Computed values

With DFT (PBEsol), we obtain for the (100) monoclinic YSc4N5 surface (No. 12) (18.6 Å thick film) a calculated smallest direct gap of 0.261 eV.
Calculations on the (11-20) surface of AuCuSn2 (P-3m1) (6.3 Å film) with DFT (PBEsol) yield a WF of 4.45 eV.
With DFT (PBE), we obtain for the (100) monoclinic ordered Si0.5Ge0.5 surface (No. 12) (film thickness: 11.9 Å, termination: H) an ionization potential (IP) of 4.43 eV.
Calculations on the Ge_Sn defect (3-fold site) in rhombohedral MgAu2PbSn2 (No. 160) (doped with 12.5% germanium) with DFT (PBEsol) yield a near-Fermi-level density of states (DOS, window half-width ≈ 0.4 eV) of 0.399 states/eV per atom.
Calculations on the Au_Ni defect (site 7 of 8) in monoclinic ordered Ni2Ge0.25Si0.75 (No. 6) (doped with 6.25% gold) with DFT (PBE) yield an a-axis length of 5.106 Å, a lattice constant b of 3.804 Å, a c-axis length of 7.209 Å, an average bond length at the dopant site (13 nearest neighbors) of 2.679 Å and a volume change per atom of 3.216 %.
With LDA (VWN), we obtain for a sheet of 1T-TiSe2 (P-3m1) (1 layer) a near-Fermi-level density of states (DOS, window half-width ≈ 0.2 eV) of 0.317 states/eV per atom.
With DFT (r2SCAN), we obtain for the (11-20) trigonal MgGeN2 surface (No. 156) (16.0 Å thick film) an ionization potential (IP) of 4.76 eV.
Calculations on the (11-20) surface of SrGaAl (P-6m2) (10.9 Å film) with DFT (PBEsol) yield a WF of 3.72 eV.
Calculations on monoclinic ordered WS0.25Se1.75 (No. 8) with r2SCAN+D3(BJ) yield a harmonic mean of the directional hole effective masses of 0.800 mₑ.
With HSEsol, we obtain for the (11-20) surface of TlIn2P3 (P3m1) (6.3 Å film) a calculated band gap of 1.14 eV.
Calculations on the F_O defect (site 2 of 3) in tetragonal Pb2ZrTiO6 (No. 107) (1 out of 18) with DFT (PBEsol) yield a substitutional energy of -0.02 eV.
With DFT (PBEsol), we obtain for the (110) tetragonal CoAl3 surface (No. 123) (5.8 Å thick film) a WF of 4.45 eV.
Calculations on alpha-PbO2-type SnO2 (Pbcn) with DFT (PBEsol) yield a V/N of 12.0 Å3/atom. When SnO2 (P42/mnm) is measured, the volume is 11.91 Å³/atom (diffraction).
With DFT (LDA), we obtain for orthorhombic TiSe (No. 62) a near-Fermi-level density of states (DOS, window half-width ≈ 0.2 eV) of 0.556 states/eV per atom.
With DFT (PBEsol), we obtain for a neutral Y vacancy in YHg (Pm-3m) (32-atom cell) a near-Fermi-level density of states (DOS, window half-width ≈ 0.4 eV) of 0.909 states/eV per atom.
With DFT (PBE), we obtain for the (100) tetragonal LaSi2TaO8 surface (No. 119) (3.4 Å thick film) an ionization potential (IP) of 6.70 eV.
Calculations on orthorhombic ZrTa2C3 (No. 71) with DFT (PBE) yield an a-axis length of 3.211 Å, a lattice constant b of 4.551 Å, a c-axis length of 9.649 Å, a ρ of 11.52 g/cm^3, an average nearest-neighbour interatomic distance of 2.251 Å and a separation of the closest pair of atoms of 2.241 Å.
With DFT (LDA), we obtain for a sheet of beta-InSe (P63/mmc) (3 layers) an electron affinity of 4.85 eV. As measured, InSe (layered, R3m) has an electron affinity of 4.45 eV (few layers).
With DFT (PBE), we obtain for the Al_Sn defect (site 2 of 2) in rhombohedral MgCdSn2O6 (No. 146) (doped with 25% aluminum) a cell spin magnetic moment of 1 μB and a largest atomic spin magnetic moment of 0.145 μB.
With DFT (PBEsol), we obtain for tetragonal ordered Hf0.75Ti0.25O2 (No. 121) a ρ of 9.126 g/cm^3, an average nearest-neighbour interatomic distance of 1.979 Å, an a-axis length of 5.007 Å, a c-axis length of 10.33 Å, an average distance between Hf and its 4 nearest neighbours of 2.090 Å and an average distance between Ti and its 4 nearest neighbours of 1.858 Å.
With DFT (PBE), we obtain for the (010) surface of Ta4WTiC6 (C2/m) (14.1 Å film) a WF of 4.04 eV.
Calculations on Mg2CaCl6 (C2/m) with r2SCAN+D3(BJ) yield a ΔHf of -2.37 eV atom⁻¹.
With BLYP, we obtain for zinc-blende BeS (F-43m) a V/N of 14.9 Å3/atom.
With MACE-MPA-0 (machine-learned potential), we obtain for rhombohedral Ti2CN (No. 166) a V/N of 9.8 Å3/atom.
Calculations on monoclinic CoPtGeSi (No. 4) with revPBE yield a near-Fermi-level density of states (DOS, window half-width ≈ 0.2 eV) of 0.377 states/eV per atom.
With DFT (r2SCAN), we obtain for Y2Sc3InN6 (C2/m) a calculated largest spacing between adjacent energy levels near the Fermi level of 0.985 eV and a calculated HOMO-LUMO gap of 0.985 eV.
With DFT (LDA), we obtain for the (010) monoclinic Al2InGa3Sb6 surface (No. 8) (19.7 Å thick film) (remark: doubtful: it includes the strain energy of another functional's geometry) a γ_surf of 0.68 J m-2.
With DFT (PBE), we obtain for the (010) orthorhombic TiNbAl4 surface (No. 38) (3.9 Å thick film) a γ_surf of 1.92 J m-2.
Calculations on the (100) orthorhombic ordered Sn0.5Ge0.5O2 surface (No. 65) (6.5 Å thick film) with DFT (PBE) (remark: doubtful: it includes the strain energy of another functional's geometry) yield a γ_surf of 0.79 J m-2.
Calculations on the (110) tetragonal SnS2 surface (No. 122) (9.7 Å thick film) with DFT (r2SCAN) yield an average nearest-neighbour interatomic distance of 2.352 Å, an extent of the slab's atomic coordinates along the surface normal of 9.950 Å and a separation of the closest pair of atoms of 2.208 Å.
Calculations on the (11-20) surface of AlB2-type TiB2 (P6/mmm) (7.5 Å film) with DFT (PBEsol) yield a WF of 4.67 eV. Experiment gives TiB2 (P6/mmm) a work function of 3.88 eV (thermionic constant term, thermionic emission).
With PET-OMat-S (machine-learned potential), we obtain for orthorhombic Na6ZnSe2S2 (No. 36) a ΔHf of -1.04 eV atom⁻¹.